Computed values

At the DFT-PBEsol level, orthorhombic barium metatitanate (+2% biaxial strain in the (001) plane) shows a cell volume per atom of 13 Å^3/atom. Measurements on unstrained BaTiO3 (Amm2) find a volume of 12.85 Å³/atom (diffraction). According to DFT (LDA), SnPbO2 (space group R3m, No. 160) (-1.5% biaxial strain in the (0001) plane) has a cell volume per atom of 17 Å^3/atom. At the DFT-PBEsol level, Zr3CN2 (space group P-3m1, No. 164) (-0.75% biaxial strain in the (11-20) plane) shows a cell volume per atom of 12 Å^3/atom. At the PET-OMAD-S (machine-learned potential) level, Zn3Rh3Hf2 (space group P4mm, No. 99) (+1% biaxial strain in the (001) plane) shows a cell volume per atom of 15 Å^3/atom.